Task: estimate the PET-MAD-S 1.6 (machine-learned potential) result for AgPd2Zn in P4/mmm, tetragonal (relaxed from Cmmm).
Answer: bulk modulus K 131 GPa

Q: What does DFT-HSE06 give for Ba3AlO4F in I4/mcm, tetragonal?
A: The computed band gap is 5.51 eV.

Task: estimate the DFT-r2SCAN result for AgCu2GaS4 in Pmn2_1, orthorhombic.
Answer: cell length a 7.607 Å, b lattice parameter 6.407 Å, unit-cell edge length c 6.319 Å, ρ 4.669 g/cm^3 and average nearest-neighbor distance ⟨dNN⟩ 2.292 Å

Task: estimate the DFT-r2SCAN result for Ta3WC4 in Pm-3m.
Answer: formation energy from the elements -0.48 eV atom⁻¹

Q: What does r2SCAN+D3(BJ) give for V2Sn3Se10 in P-3m1, trigonal (at 8 GPa)?
A: The cell length a is 3.605 Å, the unit-cell edge length c is 27.55 Å, the ρ is 6.682 g/cm^3, the average nearest-neighbor distance ⟨dNN⟩ is 2.580 Å, the shortest V–neighbor distance in the first coordination shell is 2.501 Å and the maximum first-shell V–neighbour separation r_max is 2.501 Å.

Task: estimate the DFT-r2SCAN result for Ag3Cd2PO6 in C2/m.
Answer: bulk modulus K 129 GPa

Task: estimate the HSE06+D3(BJ) result for C28H16S2 in P2_1/c, monoclinic (at 6 GPa) (remark: doubtful: the cell isn't fully relaxed).
Answer: computed band gap 1.98 eV

Q: What does rSCAN give for Ta2MnPt9 in P4/mmm, tetragonal?
A: The mean density of states in a window of roughly ±0.4 eV centred on EF is 0.341 states/eV per atom, the spin polarization around the Fermi energy is -1.38 % and the maximum local spin moment is 4.259 μB.

Task: estimate the PBEsol+D3(BJ) result for Cs3RbSe2 in Ibam, orthorhombic (remark: doubtful: it includes the strain energy of another functional's geometry).
Answer: configurational energy (P-4m2 ordering taken as zero) -3.454 meV per atom

Task: estimate the DFT (LDA) result for CoAg4Cu3 in P3m1, trigonal (-1.5% (10-10) biaxial strain).
Answer: mean density of states in a window of roughly ±0.2 eV centred on EF 0.552 states/eV per atom, spin polarization around the Fermi energy -47.38 % and maximum local spin moment 1.711 μB

Q: What does HSE06+D3 give for Ga4Al4Te3SeS4 in P3m1, trigonal (-4.5% axial strain along [11-20] at fixed cross-section)?
A: The computed Eg^dir is 1.007 eV, the strain energy is 18.09 meV per atom and the axial stress under uniaxial loading (tensile positive) is -4.963 GPa.

Task: estimate the EAM (force field) result for Ag5Au2 in C2/m, monoclinic (+1% (100) biaxial strain).
Answer: strain energy 1.203 meV per atom and average in-plane stress (tensile positive) 1.117 GPa

Task: estimate the DFT-r2SCAN result for IrCoIn2 in P4/mmm.
Answer: magnetic moment 0.22 μ_B/atom

Task: estimate the MACE-MPA-0 (machine-learned potential) result for HfZr3Co4Pt4In4 in P-43m, cubic.
Answer: formation energy from the elements -0.52 eV atom⁻¹

Q: What does DFT-r2SCAN give for Ca2Co2N3 in C2/m, monoclinic (at 10 GPa)?
A: The mean density of states in a window of roughly ±0.2 eV centred on EF is 0.501 states/eV per atom, the spin polarization around the Fermi energy is -26.15 % and the maximum local spin moment is 0.631 μB.

Task: estimate the PET-OMat-S (machine-learned potential) result for Fe3Sn in P63/mmc (+0.5% uniaxial strain along [1-100]).
Answer: average volume per atom 13.9 Å^3/atom
In experiments on unstrained Fe3Sn (P63/mmc), the volume is 13.98 Å³/atom (diffraction).